First-principles data

We ran LDA on rutile magnesium fluoride in P4$_2$/mnm (remark: doubtful: it includes the strain energy of another functional's geometry) and found that its energy of formation is -3.82 eV/atom. As measured, it has a formation enthalpy of -1102 kJ/mol (sellaite, 298 K).
We ran MACE-MPA-0 (machine-learned potential) on triclinic indium hafnium tin oxide In$_4$HfSn$_2$O$_{12}$ in P1 and found that its energy of formation is -2.04 eV/atom.
We ran SevenNet-0 (machine-learned potential) on orthorhombic cesium tetrafluoroborate in Pnma and found that its energy of formation is -3.01 eV/atom. Measurements on it find a formation enthalpy of -1887.8 kJ/mol (298 K).
When Ta4AuC3 in P63/mmc is calculated with r2SCAN+D3(BJ)-ATM+SOC, the energy of formation is -0.64 eV/atom.
We ran PET-OMat-S (machine-learned potential) on Ti2NbTaCo4Si4 in Pmm2 and found that its energy of formation is -0.43 eV/atom.
When SrHfB2C2 in P-3m1 is calculated with PET-MAD-S 1.6 (machine-learned potential), the energy of formation is -0.22 eV/atom.
When tetragonal intermetallic TiNbAu$_8$ in P4/m is calculated with HSE, the energy of formation is -0.17 eV/atom.
We ran PET-OMat-S (machine-learned potential) on orthorhombic La$_2$Sc$_2$HfZrPt$_4$ in C222 and found that its energy of formation is -0.97 eV/atom.
We ran MS0 on monoclinic CdSbP in C2 (remark: doubtful: it includes the strain energy of another functional's geometry) and found that its energy of formation is 0.01 eV/atom.
When monoclinic intermetallic Ti$_3$Al$_7$ in C2/m is calculated with r2SCAN+rVV10 (remark: doubtful: it includes the strain energy of another functional's geometry), the energy of formation is -0.45 eV/atom.
When orthorhombic intermetallic YLuAu$_6$ in Pmm2 is calculated with r2SCAN+rVV10, the energy of formation is -0.75 eV/atom.
When SrSn5Te6 in C2/m is calculated with r2SCAN+rVV10 (remark: doubtful: it includes the strain energy of another functional's geometry), the energy of formation is -0.54 eV/atom.
We ran MACE-MPA-0 (machine-learned potential) on tetragonal intermetallic LaZr$_2$Ga$_2$ in I4/mmm and found that its energy of formation is -0.41 eV/atom.
When Ru5NiPt2 in C2/m is calculated with GGA-PBEsol, the energy of formation is 0.10 eV/atom.
We ran LDA on orthorhombic intermetallic Ag$_5$Cu$_2$Au in Pmm2 (remark: doubtful: it includes the strain energy of another functional's geometry) and found that its energy of formation is 0.05 eV/atom.
We ran MS-B86bl on cubic intermetallic ScAgZn$_2$ in F$\bar{4}$3m (remark: doubtful: it includes the strain energy of another functional's geometry) and found that its energy of formation is -0.29 eV/atom.
When orthorhombic scandium tantalum sulfide Sc$_4$TaS$_2$ in Cmcm is calculated with rev-vdW-DF2 (remark: doubtful: it includes the strain energy of another functional's geometry), the energy of formation is -0.95 eV/atom.
We ran PET-MAD-S 1.6 (machine-learned potential) on monoclinic yttrium silver selenide Y$_5$AgSe$_4$ in C2/m and found that its energy of formation is -1.66 eV/atom.
We ran rev-vdW-DF2 on a 2D sheet of rhombohedral vanadium ditelluride in R3m (1 ML) and found that its energy of formation is -0.21 eV/atom.
We ran LDA on orthorhombic potassium trisulfide in Cmc2$_1$ (remark: doubtful: it includes the strain energy of another functional's geometry) and found that its energy of formation is -0.92 eV/atom. Experiment gives K2S3 (Cmc21) a formation enthalpy of -467 kJ/mol, or -0.969 eV per atom (at 298 K, from a table of recommended values).
When monoclinic intermetallic Hf$_3$CuGa$_3$ in C2/m is calculated with SCAN+rVV10 (remark: doubtful: it includes the strain energy of another functional's geometry), the energy of formation is -0.56 eV/atom.
We ran r²SCAN on monoclinic Sc$_8$Rh$_4$Co$_2$NiPd in P2/m and found that its energy of formation is -0.76 eV/atom.
When monoclinic tantalum niobium selenide Ta$_3$Nb$_2$Se$_4$ in Cm is calculated with GGA-PBEsol, the energy of formation is -0.63 eV/atom.
We ran PET-OMAD-S (machine-learned potential) on monoclinic Sb$_4$P$_2$TeS$_3$ in Cm (remark: doubtful: it includes the strain energy of another functional's geometry) and found that its energy of formation is -0.12 eV/atom.
When Mn4Co8Al2SnSi in C2/m is calculated with LDA (remark: doubtful: it includes the strain energy of another functional's geometry), the energy of formation is -0.27 eV/atom.
We ran r²SCAN on Hf3GaO in Cmcm and found that its energy of formation is -1.37 eV/atom.
When trigonal Ge$_2$Sb$_2$Se$_5$ in P$\bar{3}$m1 is calculated with r²SCAN (remark: doubtful: it includes the strain energy of another functional's geometry), the energy of formation is -0.21 eV/atom.
When triclinic BiSb$_3$Se$_8$ in P1 is calculated with r2SCAN+D3(BJ), the energy of formation is -0.25 eV/atom.
We ran MS2 on orthorhombic Mg$_5$S$_3$TeSe in Imm2 (remark: doubtful: it includes the strain energy of another functional's geometry) and found that its energy of formation is -1.34 eV/atom.
When monoclinic Ti$_{10}$B$_3$C$_3$Si$_4$ in P2/m is calculated with r2SCAN+D3(BJ)-ATM (remark: doubtful: it includes the strain energy of another functional's geometry), the energy of formation is -0.75 eV/atom.
When ZrRhAs in P-62m is calculated with HSE (remark: doubtful: it includes the strain energy of another functional's geometry), the energy of formation is -1.26 eV/atom.
When monoclinic lanthanum yttrium scandium oxide LaYSc$_2$O$_8$ in Cm is calculated with LDA (remark: doubtful: it includes the strain energy of another functional's geometry), the energy of formation is -3.21 eV/atom.